First-principles data

crystal; symmetry; case; method; calculated band gap [eV]; observed
monoclinic CoGe; C2/m; -; DFT-r2SCAN; 0.00; CoGe (P213): band gap = 0 eV (metallic, no gap)
GdLuO3; P3m1; 1 + 1 superlattice; r²SCANh; 5.53; -
MgAl2Se2S2; P-4; superlattice with a 2 + 2 repeat; DFT-r2SCAN; 3.51; -
SnSeS; P-3m1; superlattice with a 4 + 4 repeat; HSE06+D3; 1.36; SnSeS (alloy, P-3m1): band gap = 1.59 eV (nanostructure, diffuse reflectance)
LaScAl4; F-43m; superlattice with a 1 + 1 repeat; DFT (LDA); 0.00; -
cadmium metasilicate; Pm-3m; -; HLE17; 1.98; CdSiO3 (P21/c): band gap = 5.1 eV (powder, 10 K, synchrotron UV-VUV luminescence excitation edge)
In3AsSb2; F222; -; HSE12; 0.00; -
CeSnO4; R-3m; superlattice with a 1 + 1 repeat; DFT-r2SCAN; 1.90; -